First-principles data

formula & space group & system & functional & result & experiment \\
\hline
NbY2O4N & Pnma & - & r²SCAN+rVV10 & magnetic moment 0.00 μB per atom & - \\
BiSCl & Pnma & - & optB86b-vdW & atomic volume 26.8 Å³/atom & volume 25.33 Å³/atom (diffraction) \\
Pd2CaSi2 & I4/mmm & (102) surface & DFT-r2SCAN & work function 3.56 eV & - \\
VTaLi2O6 & R3 & - & r²SCAN, at 0 K, by one route & Psp 101.1 μC cm⁻² & - \\
Rh3Ac4 & I-43d & - & PBEsol, at 300 K with vibrations & PBEsol volume at 300 K including vibrational effects 27.81 Å³/atom & - \\
HfOCl2 & Immm & - & r²SCAN+rVV10 & wavenumber of the lowest optical phonon at the Γ point -96 cm-1; highest zone-centre phonon wavenumber with the longitudinal-optical (LO) correction 837 cm-1 & - \\
TlF-I & P4/nmm & - & rev-vdW-DF2 & mass density 8.48 g/cm3 & TlF (Pbcm): density 8.23 g/cm³ (277 K) \\
RbHSO3 & R3m & - & DFT-r2SCAN & mass density 3.03 g/cm3; E_hull (compound itself excluded from the hull) 94 meV atom⁻¹; E_coh per atom 3.95 eV atom⁻¹ & - \\
YOS & I4/mmm & - & DFT-HSE06 & calculated band gap Eg 3.11 eV & - \\
AlZnLi2Si2 & P-4m2 & - & DFT-r2SCAN & mass density 2.66 g/cm3; E_coh per atom 3.08 eV atom⁻¹; density of states at the Fermi energy 0.313 per eV per atom & - \\
Th2N2Te & P-3m1 & - & DFT-r2SCAN & mass density 9.35 g/cm3; E_coh per atom 6.74 eV atom⁻¹ & Th2N2Te (U2N2Sb type, I4/mmm): density 9.44 g/cm³ (X-ray density, X-ray diffraction) \\
Fe2KAsSe & Amm2 & - & DFT-r2SCAN & calculated band gap Eg 0.80 eV & - \\
H3F6N & R3 & - & rev-vdW-DF2 & ΔHf -1.12 eV atom⁻¹ & - \\
In3Lu3SiF22 & R-3 & - & DFT-r2SCAN & ΔHf -3.54 eV atom⁻¹ & - \\
GaZnMgLi & F-43m & - & DFT-r2SCAN & magnetic moment 0.00 μB per atom & - \\
MgCN2 & R3m & - & DFT-r2SCAN & magnetic moment 0.00 μB per atom & - \\